Calculations on YAgS2 [P3m1] with DFT-r2SCAN yield a cell volume per atom of 23.4 Å³/atom.
Calculations on tetragonal Pt2MnTi [No. 139] with DFT-r2SCAN yield a cell volume per atom of 15.0 Å³/atom.
Calculations on rhombohedral MgCaSe2 [No. 166] with DFT-PBEsol yield a ΔEf of -1.64 eV atom⁻¹.
Calculations on cubic ZnCuAuZr [No. 216] with HSEsol yield a cell volume per atom of 16.0 Å³/atom.
Calculations on monoclinic Al2In4NSbAs4 [No. 6] with PET-OMat-S (machine-learned potential) yield a ΔEf of -0.13 eV atom⁻¹.
Calculations on tetragonal Mn3Al2Zr [No. 123] with DFT (LDA) (remark: doubtful: it relaxed to a cell whose proportions differ from the given one's by over 8%) yield a cell volume per atom of 13.2 Å³/atom.
With PET-OMat-S (machine-learned potential), we obtain for chalcopyrite copper gallium ditelluride a cell volume per atom of 28.2 Å³/atom.
Calculations on tetragonal PtRuW2 [No. 123] with MS-B86bl yield a DOS within ~0.2 eV of EF of 0.485 states/eV per atom and a mean magnitude of the group velocity on the Fermi surface of 6.386 10⁵ m/s.
Experimentally, unstrained CdCN2 (R-3m) has a volume of 13.10 Å³/atom (diffraction). Calculations on tetragonal cadmium carbodiimide (CdCN2) [No. 122] (under biaxial strain of +0.75% in the (100) plane) with DFT-HSE06 yield a cell volume per atom of 17.1 Å³/atom.
Measurements on AgCsC2 (P42/mmc) find a highest zone-centre phonon of 1965 cm⁻¹ (powder, Raman). With B3LYP+SOC, we obtain for tetragonal AgCsC2 [No. 123] (remark: without LO-TO splitting) a highest-frequency Γ mode without LO–TO splitting of 2033 cm⁻¹.
Calculations on tetragonal PtTa [No. 129] (under biaxial strain of -3% in the (100) plane) with PET-OMat-S (machine-learned potential) yield a strain energy Es of 19.15 meV/atom and a half-trace of the in-plane stress tensor (compression negative) of -6.068 GPa.
Calculations on orthorhombic VTa2B4 [No. 71] with r2SCAN+SOC yield a ΔEf of -0.79 eV atom⁻¹.
Calculations on orthorhombic Pb3BaS4 [No. 65] (+0.8% strain applied along the [010] axis) with PET-MAD-S 1.6 (machine-learned potential) yield a strain energy Es of 0.609 meV/atom and a uniaxial stress (tension positive) of 0.874 GPa.
With vdW-DF3-opt1, we obtain for PtZnF4 [I-4] a ΔEf of -1.58 eV atom⁻¹.
With PET-OMAD-S (machine-learned potential), we obtain for Ga2BAs3 [P3m1] a Hill-averaged shear modulus GH of 46.03 GPa, a Hill-averaged Young's modulus of 115.8 GPa, a single-crystal elastic constant C11 of 141.3 GPa, a single-crystal elastic constant C12 of 47.96 GPa, a single-crystal elastic constant C13 of 42.07 GPa and a single-crystal elastic constant C33 of 174.8 GPa.
With DFT-PBEsol, we obtain for CsKTe [F-43m] a lowest optical phonon frequency at Γ (imaginary shown as negative) of 77.86 cm⁻¹, an ε∞ (isotropic average) of 3.613, a long-wavelength index of refraction (isotropic average) of 1.901 and a ne − no of 0.000.